Pt2ZnPb2 (P-3m1)
functional: DFT-HSE06
cell volume per atom: 21.8 Å^3/atom

BC8 silicon, +1.2% uniaxial strain along [001]
functional: WC
cell volume per atom: 18.2 Å^3/atom
observed: unstrained Si (Ia-3): volume = 18.26 Å³/atom (diffraction)

Cd4SeSTe2 (Aem2)
functional: WC
cell volume per atom: 30.2 Å^3/atom

C$_{28}$H$_{18}$N$_{2}$O$_{2}$ (P2$_{1}$/c)
functional: optPBE-vdW
cell volume per atom: 9.6 Å^3/atom
observed: volume = 9.75 Å³/atom (296 K, diffraction)

AlRu$_{5}$Ti$_{4}$ (P4/mmm)
functional: DFT-PBEsol
cell volume per atom: 14.0 Å^3/atom

ordered GaTe$_{0.5}$Se$_{0.5}$ (P6$_{3}$mc)
functional: r²SCAN+D3(BJ)
cell volume per atom: 27.4 Å^3/atom

VAgCd2 (P4/mmm)
functional: LAK
cell volume per atom: 20.3 Å^3/atom

Sr2Cu3O5 (Immm), -1.5% biaxial strain in the (001) plane
functional: DFT-PBEsol
cell volume per atom: 12.0 Å^3/atom

CaNi2AlAs (I-4m2)
functional: DFT-PBEsol
cell volume per atom: 16.1 Å^3/atom

tin monoselenide (F$\bar{4}$3m)
functional: r²SCAN+rVV10
cell volume per atom: 37.2 Å^3/atom
observed: SnSe (Fm-3m): volume = 27.27 Å³/atom (diffraction)

Sr2Pt4AgBi3 (P-4m2)
functional: PET-MAD-S 1.6 (machine-learned potential)
remark: doubtful: it relaxed to a cell whose proportions differ from the given one's by over 8%
cell volume per atom: 24.5 Å^3/atom

MoZr$_{2}$Mg (P4/mmm), +2.25% uniaxial strain along [001]
functional: DFT-r2SCAN
cell volume per atom: 20.8 Å^3/atom

ordered Ga$_{2.5}$Al$_{0.5}$BN$_{4}$ (P3m1)
functional: DFT-HSE06
cell volume per atom: 9.9 Å^3/atom

marcasite iron ditelluride (Pnnm)
functional: r²SCAN+rVV10
cell volume per atom: 20.9 Å^3/atom
observed: volume = 21.44 Å³/atom (diffraction)

NbSi$_{2}$C$_{3}$ (P3m1), at 6 GPa
functional: DFT-PBEsol
cell volume per atom: 11.2 Å^3/atom

YbLaSe$_{2}$S (Cmc2$_{1}$), +1.5% uniaxial strain along [010]
functional: DFT-PBEsol
cell volume per atom: 25.1 Å^3/atom

GaIn$_{2}$Zn$_{2}$Ge (P$\bar{1}$), P-1 order with 33% unlike pairs
functional: DFT-r2SCAN
cell volume per atom: 19.9 Å^3/atom

In$_{4}$AgNi$_{2}$ (R$\bar{3}$m)
functional: DFT-HSE06
cell volume per atom: 20.0 Å^3/atom

rutile WO2 (P42/mnm), at 1.5 GPa
functional: SCAN
cell volume per atom: 10.9 Å^3/atom
observed: WO2 (P21/c) at ambient pressure: volume = 11.09 Å³/atom (diffraction)

C$_{2}$H$_{12}$Ga$_{2}$N$_{2}$ (P2$_{1}$/c)
functional: rVV10
cell volume per atom: 9.5 Å^3/atom

SnNaH (P2$_{1}$/m)
functional: DFT-PBEsol
cell volume per atom: 20.9 Å^3/atom

ZnSnPb$_{2}$Te$_{4}$ (Pm)
functional: DFT-r2SCAN
cell volume per atom: 38.5 Å^3/atom

CuLi$_{2}$AsS$_{4}$ (I$\bar{4}$2m)
functional: MACE-MPA-0 (machine-learned potential)
cell volume per atom: 20.0 Å^3/atom

Zn$_{6}$CdSe$_{7}$ (R3m), +1.5% biaxial strain in the (0001) plane
functional: DFT-HSE06
cell volume per atom: 24.4 Å^3/atom